Computed values

Calculations on Te in P3121, #152 (under uniaxial strain of +2.4% in the [0001] direction) with HSE06 yield a calculated energy band gap of 0.72 eV. Measurements on unstrained Te (P3221) find a band gap of 0.32 eV.
With vdW-DF-cx, we obtain for IrGe4 in P3121, #152 (-1.5% (0001) biaxial strain) a DOS near EF (about ±0.4 eV) of 0.238 states/eV per atom.
With MGGAC, we obtain for Be4HgTe5 in I-4m2 an energy at which optical absorption first reaches 10 per micrometre of 2.943 eV, a spectral reflectance at 589 nm of 22.35 %, a n(589 nm) of 2.793, a k (589 nm) of 0.000, a n(193 nm) of 2.317 and a k (193 nm) of 2.954.
With r²SCAN+rVV10, we obtain for La3Cu2Sn4 in C2/m, #12 (same cell size and shape as La3Au2Sn4) a calculated energy band gap of 0.00 eV.
With HLE16, we obtain for MgHg2STe2 in Cm, #8 (P = 1 GPa) a calculated Eg (direct) of 0.929 eV.
Calculations on SrZrSO6 in P312, #149 with SCAN yield a calculated Eg (direct) of 2.880 eV.
With r2SCAN, we obtain for Li3AuF6 in R3, #146 (remark: doubtful: a missing or small moment may come from starting with too little spin, or none) a DOS near EF (about ±0.2 eV) of 1.032 states/eV per atom.
Calculations on RhPt6Ag3 in P3m1, #156 with HSE12 yield a magnetic moment per atom of 0.34 μB per atom.
Calculations on Ta4CoFe3 in I4/mmm, #139 with MACE-MPA-0 (machine-learned potential) yield a bulk modulus B of 211 GPa.
Calculations on Zn2Al in Immm, #71 with OFR2 yield a DOS near EF (about ±0.4 eV) of 0.322 states/eV per atom.
With LDA, we obtain for MoRu4Al3 in P4/mmm, #123 a DOS near EF (about ±0.2 eV) of 0.425 states/eV per atom.
Calculations on Ca4ZnPb2 in R-3m, #166 with N12 yield a modulus of rigidity (Hill average) of 19.83 GPa, a VRH Young's modulus of 48.97 GPa, a second-order elastic constant C11 of 58.57 GPa, a second-order elastic constant C12 of 18.96 GPa, a second-order elastic constant C13 of 15.12 GPa and a second-order elastic constant C33 of 61.38 GPa.
Calculations on CrSiO3 in Pmma (spins parallel) with rev-vdW-DF2 yield a maximum site-projected spin moment of 3.576 μ_B.
With r2SCAN, we obtain for NpSbTe in P4/nmm, #129 a DOS near EF (about ±0.2 eV) of 0.384 states/eV per atom, an electron spin polarization in an energy window around EF of 52.16 % and a maximum site-projected spin moment of 3.880 μ_B.
With PET-OMat-S (machine-learned potential), we obtain for GaIn4AsBi4 in R3m, #160 a wavenumber of the lowest-lying optical phonon at the Brillouin zone centre (negative if imaginary) of 12.57 cm⁻¹.
Calculations on W3N in P6322, #182 with vdW-DF-cx yield a DOS near EF (about ±0.2 eV) of 0.538 states/eV per atom.